First-principles data

* BaMnWHfO6 (space group F-43m): CHGNet 0.3.0 (machine-learned potential) (remark: without LO-TO splitting) maximum zone-center phonon frequency (no LO-TO splitting) 609 1/cm
* Co2AgAl (space group Fm-3m): EAM (force field) (remark: without LO-TO splitting) maximum zone-center phonon frequency (no LO-TO splitting) 260 1/cm
* Sc2O3 (space group R-3c), -1% strain applied along the [0001] axis: DFT-PBEsol (remark: without LO-TO splitting) maximum zone-center phonon frequency (no LO-TO splitting) 640 1/cm [observed: unstrained Sc2O3 (Ia-3): highest zone-centre phonon 669 cm⁻¹ (powder, Raman)]
* Ge4TeSe3 (space group R3m): PET-OMAD-S (machine-learned potential) (remark: without LO-TO splitting) maximum zone-center phonon frequency (no LO-TO splitting) 156 1/cm
* Li4MgGeO4 (space group C2/m): MACE-MPA-0 (machine-learned potential) (remark: without LO-TO splitting) maximum zone-center phonon frequency (no LO-TO splitting) 557 1/cm
* TaNb5C2N4 (space group C2/m): PET-OMAD-S (machine-learned potential) (remark: without LO-TO splitting) maximum zone-center phonon frequency (no LO-TO splitting) 710 1/cm
* K2Au2I3F3 (space group Fmm2): SevenNet-0 (machine-learned potential) (remark: without LO-TO splitting) maximum zone-center phonon frequency (no LO-TO splitting) 453 1/cm
* PbCdSe2 (space group P3m1): MACE-MPA-0 (machine-learned potential) (remark: without LO-TO splitting) maximum zone-center phonon frequency (no LO-TO splitting) 154 1/cm